DFT results

| Formula | Symmetry | Case | Theory | Result | measured |
|---|---|---|---|---|---|
| SnMoS4 | Imma | 1.5 GPa | RPBE | average DOS within approximately ±0.4 eV of the Fermi level 0.499 states/eV per atom | - |
| VSi5C6 | P3m1 | spins ferromagnetic | PBE | average DOS within approximately ±0.4 eV of the Fermi level 0.164 states/eV per atom; spin polarization near EF 10.07 %; maximum local spin moment 0.457 μ_B | - |
| spinel NiCr2O4 | Fd-3m | -1.5% axial strain in the [001] direction | BLYP | average DOS within approximately ±0.4 eV of the Fermi level 0.482 states/eV per atom; spin polarization near EF 98.28 %; maximum local spin moment 2.629 μ_B | unstrained NiCr2O4 (Fddd): ordered moment = 1.83 μB (for Ni, 2 K, neutron powder diffraction) |
| Sc2OSeTe | R3m | - | LAK | average DOS within approximately ±0.4 eV of the Fermi level 0.106 states/eV per atom | - |
| LaSi2 | P4332 | - | PBE | average DOS within approximately ±0.4 eV of the Fermi level 0.709 states/eV per atom | - |
| Si2CGe | P3m1 | -1% biaxial strain parallel to (0001) | GFN1-xTB (tight binding) | average DOS within approximately ±0.4 eV of the Fermi level 0.125 states/eV per atom; strain-induced change in total energy 2.083 meV per atom; average in-plane normal stress (+ tensile, − compressive) -2.089 GPa | - |
| MnTe | Cmcm | - | LDA | average DOS within approximately ±0.4 eV of the Fermi level 0.496 states/eV per atom; maximum local spin moment 4.158 μ_B | MnTe (NiAs type, P63/mmc): ordered moment = 5 μB (for Mn) |
| W3NbS4Te4 | Pm | - | r2SCAN | average DOS within approximately ±0.4 eV of the Fermi level 0.322 states/eV per atom | - |
| Ti3W2Al11 | P4mm | -1.6% axial strain in the [110] direction | PBEsol | average DOS within approximately ±0.4 eV of the Fermi level 0.400 states/eV per atom; strain-induced change in total energy 3.528 meV per atom; longitudinal stress in uniaxial tension (+) or compression (−) -4.710 GPa | - |
| Pb3C2Ge | P3m1 | at 3 GPa | WC | average DOS within approximately ±0.4 eV of the Fermi level 0.243 states/eV per atom | - |
| ordered VMoGe1.5Si2.5 | Amm2 | fixed Nb2Mo2Ge3Si5 cell | optB88-vdW | average DOS within approximately ±0.4 eV of the Fermi level 0.413 states/eV per atom | - |
| ZrTi2N3 | P2/m | +1.2% uniaxial strain along [010] | PBEsol | average DOS within approximately ±0.4 eV of the Fermi level 0.408 states/eV per atom; strain-induced change in total energy 1.725 meV per atom; longitudinal stress in uniaxial tension (+) or compression (−) 4.680 GPa | - |
| W2GeSi3 | I41md | +2% uniaxial strain along [001] | r2SCAN+rVV10 | average DOS within approximately ±0.4 eV of the Fermi level 0.143 states/eV per atom | - |
| TiV3O8 | P2/m | at 5 GPa | vdW-DF-C09 | average DOS within approximately ±0.4 eV of the Fermi level 0.468 states/eV per atom; spin polarization near EF 80.35 %; maximum local spin moment 1.145 μ_B | - |
| TaNb5N6 | P-6m2 | -1.2% biaxial strain parallel to (0001) | PBE | average DOS within approximately ±0.4 eV of the Fermi level 0.192 states/eV per atom; strain-induced change in total energy 7.196 meV per atom; average in-plane normal stress (+ tensile, − compressive) -9.011 GPa | - |
| Ti8CN3 | C222 | +3.6% (001) biaxial strain, out-of-plane dimension fixed | MS2 | average DOS within approximately ±0.4 eV of the Fermi level 0.532 states/eV per atom | - |